Calculated properties

Q: What does DFT (PBEsol) give for Co6ZrSi4 (space group P-6m2, #187)?
A: The unit-cell edge length a is 6.461 angstrom, the length of lattice vector c is 3.529 angstrom, the density is 7.253 g/cm^3 and the mean nearest-neighbour distance is 2.292 angstrom.

Task: estimate the DFT (PBEsol) result for Mn3Ni5 (space group Cmmm, #65) (+1% uniaxial strain along [010]).
Answer: unit-cell edge length a 6.610 angstrom, b lattice parameter 7.393 angstrom, length of lattice vector c 3.707 angstrom, density 8.402 g/cm^3, mean nearest-neighbour distance 2.443 angstrom and shortest center-to-vertex distance in the Ni coordination polyhedron 2.408 angstrom

Q: What does HSE06+D3 give for C18H22N2O4 (space group P-1)?
A: The unit-cell edge length a is 7.150 angstrom, the b lattice parameter is 7.232 angstrom, the length of lattice vector c is 8.616 angstrom, the density is 1.369 g/cm^3 and the mean nearest-neighbour distance is 1.120 angstrom.
In experiments on C18H22N2O4 (P-1), a = 7.216, b = 7.335, c = 8.845 Å (single crystal, 295 K, single-crystal X-ray diffraction, on the paper's own axes).

Q: What does DFT (PBEsol) give for Fe8Co3Pt2Ni3 (space group Amm2, #38) (-0.8% biaxial strain in the (100) plane)?
A: The unit-cell edge length a is 2.608 angstrom, the b lattice parameter is 5.088 angstrom, the length of lattice vector c is 27.57 angstrom, the density is 10.80 g/cm^3, the mean nearest-neighbour distance is 2.474 angstrom and the shortest center-to-vertex distance in the Co coordination polyhedron is 2.424 angstrom.

Q: What does r2SCAN meta-GGA give for Ti2IrGe2 (space group P4/mbm, #127)?
A: The unit-cell edge length a is 6.287 angstrom, the length of lattice vector c is 3.939 angstrom, the density is 9.240 g/cm^3 and the mean nearest-neighbour distance is 2.514 angstrom.

Q: What does r2SCAN meta-GGA give for PdGaSn (space group P4mm, #99) (at 4 GPa)?
A: The unit-cell edge length a is 3.083 angstrom, the length of lattice vector c is 11.32 angstrom, the density is 9.099 g/cm^3, the mean nearest-neighbour distance is 2.784 angstrom and the avg. 1NN shell distance (Ga site) is 2.958 angstrom.

Q: What does r2SCAN meta-GGA give for Ba2CdS3 (space group Pnma, #62)?
A: The unit-cell edge length a is 8.985 angstrom, the b lattice parameter is 4.367 angstrom, the length of lattice vector c is 17.38 angstrom, the density is 4.707 g/cm^3 and the mean nearest-neighbour distance is 2.757 angstrom.
Measurements on Ba2CdS3 (Pnma) find a = 8.915, b = 4.336, c = 17.244 Å (diffraction, on the paper's own axes).

Q: What does r2SCAN meta-GGA give for In2AlAs2Sb (space group P-3m1, #164) (-0.5% biaxial strain in the (0001) plane)?
A: The unit-cell edge length a is 3.924 angstrom, the length of lattice vector c is 10.30 angstrom, the density is 6.385 g/cm^3, the mean nearest-neighbour distance is 2.785 angstrom, the shortest center-to-vertex distance in the Al coordination polyhedron is 2.673 angstrom and the d_max from Al to its first coordination shell is 2.673 angstrom.

Q: What does r2SCAN meta-GGA give for tetragonal TiIr (-2.4% uniaxial strain along [001])?
A: The unit-cell edge length a is 2.945 angstrom, the length of lattice vector c is 3.405 angstrom, the density is 13.50 g/cm^3, the mean nearest-neighbour distance is 2.690 angstrom, the shortest center-to-vertex distance in the Ir coordination polyhedron is 2.690 angstrom and the d_max from Ir to its first coordination shell is 2.945 angstrom.
In the lab, unstrained TiIr (tetragonally distorted CsCl type, P4/mmm) shows a = 2.915, c = 3.468 Å.

Task: estimate the DFT (PBEsol) result for Yb2Eu2Bi2O (space group I4/mmm, #139).
Answer: unit-cell edge length a 4.661 angstrom, length of lattice vector c 16.51 angstrom, density 10.04 g/cm^3, mean nearest-neighbour distance 2.693 angstrom, shortest center-to-vertex distance in the Bi coordination polyhedron 3.247 angstrom and d_max from Bi to its first coordination shell 3.323 angstrom

Q: What does r2SCAN meta-GGA give for Ta2Nb5 (space group I4/mmm, #139) (-1% biaxial strain in the (001) plane)?
A: The unit-cell edge length a is 3.268 angstrom, the length of lattice vector c is 23.39 angstrom, the density is 10.99 g/cm^3, the mean nearest-neighbour distance is 2.847 angstrom, the shortest center-to-vertex distance in the Nb coordination polyhedron is 2.843 angstrom and the d_max from Nb to its first coordination shell is 2.852 angstrom.

Q: What does r2SCAN meta-GGA give for BeHg3STe3 (space group Pmm2, #25)?
A: The unit-cell edge length a is 4.276 angstrom, the b lattice parameter is 8.866 angstrom, the length of lattice vector c is 6.156 angstrom, the density is 7.297 g/cm^3 and the mean nearest-neighbour distance is 2.554 angstrom.

Task: estimate the HSE06 hybrid DFT result for MgSc2SnN4 (space group Pmm2, #25).
Answer: unit-cell edge length a 3.633 angstrom, b lattice parameter 4.508 angstrom, length of lattice vector c 6.450 angstrom, density 4.542 g/cm^3 and mean nearest-neighbour distance 2.077 angstrom

Q: What does DFT (PBEsol) give for Sc2CrNi9 (space group P4/mmm) (+0.5% uniaxial strain along [001])?
A: The unit-cell edge length a is 3.584 angstrom, the length of lattice vector c is 10.88 angstrom, the density is 7.968 g/cm^3, the mean nearest-neighbour distance is 2.483 angstrom, the shortest center-to-vertex distance in the Ni coordination polyhedron is 2.432 angstrom and the d_max from Ni to its first coordination shell is 2.653 angstrom.

Task: estimate the DFT (PBEsol) result for Ni2AgCu5 (space group C2/m, #12) (+2% biaxial strain in the (010) plane).
Answer: unit-cell edge length a 17.04 angstrom, b lattice parameter 2.528 angstrom, length of lattice vector c 4.489 angstrom, density 9.355 g/cm^3, mean nearest-neighbour distance 2.500 angstrom and shortest center-to-vertex distance in the Cu coordination polyhedron 2.482 angstrom

Task: estimate the HSE06 hybrid DFT result for Mg2CdZnTe4 (space group Cm) (-1% uniaxial strain along [001]).
Answer: unit-cell edge length a 16.78 angstrom, b lattice parameter 4.541 angstrom, length of lattice vector c 7.765 angstrom, density 4.667 g/cm^3, mean nearest-neighbour distance 2.733 angstrom and shortest center-to-vertex distance in the Te coordination polyhedron 2.678 angstrom

Task: estimate the r2SCAN meta-GGA result for CaMg3Ge8O20 (space group Pm, #6).
Answer: unit-cell edge length a 7.327 angstrom, b lattice parameter 5.649 angstrom, length of lattice vector c 7.963 angstrom, density 5.109 g/cm^3, mean nearest-neighbour distance 1.880 angstrom and β angle of the conventional unit cell 90.12 deg

Q: What does HSE06+D3 give for C14H4Br10 (space group P-1, #2) (at 1 GPa)?
A: The unit-cell edge length a is 7.666 angstrom, the b lattice parameter is 7.955 angstrom, the length of lattice vector c is 9.014 angstrom, the density is 3.394 g/cm^3, the mean nearest-neighbour distance is 1.499 angstrom and the shortest center-to-vertex distance in the H coordination polyhedron is 1.089 angstrom.
Measurements on C14H4Br10 (P-1) find a = 7.864, b = 7.97, c = 9.116 Å (273 K, X-ray diffraction, on the paper's own axes).

Q: What does r2SCAN meta-GGA give for HgCdSeTe (space group P3m1) (+1.2% uniaxial strain along [1-100])?
A: The unit-cell edge length a is 4.537 angstrom, the length of lattice vector c is 14.71 angstrom, the density is 6.643 g/cm^3, the mean nearest-neighbour distance is 2.738 angstrom, the shortest center-to-vertex distance in the Cd coordination polyhedron is 2.710 angstrom and the d_max from Cd to its first coordination shell is 2.858 angstrom.

Task: estimate the DFT (PBEsol) result for VCo2Ge (space group Fm-3m, #225).
Answer: unit-cell edge length a 5.692 angstrom, density 8.696 g/cm^3 and mean nearest-neighbour distance 2.465 angstrom

Q: What does r2SCAN meta-GGA give for MoAlO2 (space group R-3m)?
A: The unit-cell edge length a is 2.787 angstrom, the length of lattice vector c is 19.61 angstrom, the density is 5.850 g/cm^3, the mean nearest-neighbour distance is 1.948 angstrom, the shortest center-to-vertex distance in the Al coordination polyhedron is 1.892 angstrom and the d_max from Al to its first coordination shell is 1.892 angstrom.

Q: What does HSE06+D3 give for LaFCl2 (space group R3m, #160) (+1% uniaxial strain along [1-100])?
A: The unit-cell edge length a is 4.186 angstrom, the length of lattice vector c is 19.58 angstrom, the density is 3.865 g/cm^3, the mean nearest-neighbour distance is 2.688 angstrom, the shortest center-to-vertex distance in the Cl coordination polyhedron is 2.972 angstrom and the d_max from Cl to its first coordination shell is 3.012 angstrom.

Q: What does r²SCAN+D3(BJ) give for InGa5Te3Se3 (space group Cm, #8) (-0.5% biaxial strain in the (001) plane)?
A: The unit-cell edge length a is 17.06 angstrom, the b lattice parameter is 3.949 angstrom, the length of lattice vector c is 10.41 angstrom, the density is 5.287 g/cm^3, the mean nearest-neighbour distance is 2.511 angstrom and the shortest center-to-vertex distance in the Te coordination polyhedron is 2.633 angstrom.

Q: What does r2SCAN meta-GGA give for Nb2Sn (space group I4/mmm, #139)?
A: The unit-cell edge length a is 3.550 angstrom, the length of lattice vector c is 9.109 angstrom, the density is 8.812 g/cm^3 and the mean nearest-neighbour distance is 2.902 angstrom.

Task: estimate the r2SCAN meta-GGA result for Ce2HfO6 (space group P-3m1, #164).
Answer: unit-cell edge length a 3.767 angstrom, length of lattice vector c 9.115 angstrom, density 8.224 g/cm^3, mean nearest-neighbour distance 2.238 angstrom, shortest center-to-vertex distance in the O coordination polyhedron 2.115 angstrom and d_max from O to its first coordination shell 2.722 angstrom

Task: estimate the r2SCAN meta-GGA result for Ru6Al4SiGe (space group C2/m, #12) (-0.5% uniaxial strain along [100]).
Answer: unit-cell edge length a 8.367 angstrom, b lattice parameter 5.948 angstrom, length of lattice vector c 6.638 angstrom, density 8.635 g/cm^3, mean nearest-neighbour distance 2.538 angstrom and shortest center-to-vertex distance in the Si coordination polyhedron 2.511 angstrom

Task: estimate the r2SCAN meta-GGA result for Mg2SSe (space group Pmmn).
Answer: unit-cell edge length a 3.763 angstrom, b lattice parameter 5.337 angstrom, length of lattice vector c 7.543 angstrom, density 3.500 g/cm^3 and mean nearest-neighbour distance 2.620 angstrom

Q: What does HSE06 hybrid DFT give for Rb2NaCoH6 (space group P-3m1, #164)?
A: The unit-cell edge length a is 5.957 angstrom, the length of lattice vector c is 5.461 angstrom, the density is 2.562 g/cm^3, the mean nearest-neighbour distance is 1.888 angstrom, the shortest center-to-vertex distance in the Rb coordination polyhedron is 2.826 angstrom and the d_max from Rb to its first coordination shell is 3.009 angstrom.

Task: estimate the DFT (PBEsol) result for Mn2Ag5Ga (space group P2/m, #10).
Answer: unit-cell edge length a 5.685 angstrom, b lattice parameter 3.944 angstrom, length of lattice vector c 11.39 angstrom, density 9.347 g/cm^3, mean nearest-neighbour distance 2.775 angstrom and β angle of the conventional unit cell 90.01 deg

Task: estimate the r2SCAN meta-GGA result for zinc sulphide (ZnS) (space group P63mc, #186) (+3% biaxial strain in the (0001) plane).
Answer: unit-cell edge length a 3.924 angstrom, length of lattice vector c 42.77 angstrom, density 3.972 g/cm^3, mean nearest-neighbour distance 2.341 angstrom, shortest center-to-vertex distance in the Zn coordination polyhedron 2.337 angstrom and d_max from Zn to its first coordination shell 2.379 angstrom
Measurements on unstrained ZnS (β, hexagonal 6mm, P63mc) find a density of 4.1 g/cm³ (single crystal).

Q: What does DFT (PBEsol) give for UPt2Si2 (space group P4/nmm, #129)?
A: The unit-cell edge length a is 4.154 angstrom, the length of lattice vector c is 9.770 angstrom, the density is 13.48 g/cm^3 and the mean nearest-neighbour distance is 2.549 angstrom.
Measurements on it find a = 4.197, c = 9.691 Å (CaBe2Ge2 type).

Task: estimate the r2SCAN meta-GGA result for Ba4Ta2O9 (space group P63/m) (-2.4% uniaxial strain along [1-100]).
Answer: unit-cell edge length a 6.000 angstrom, length of lattice vector c 16.67 angstrom, density 6.640 g/cm^3, mean nearest-neighbour distance 2.146 angstrom, shortest center-to-vertex distance in the Ta coordination polyhedron 1.885 angstrom and d_max from Ta to its first coordination shell 1.891 angstrom
As measured, unstrained Ba4Ta2O9 (P63/m) has a = 6.189, c = 16.128 Å (diffraction).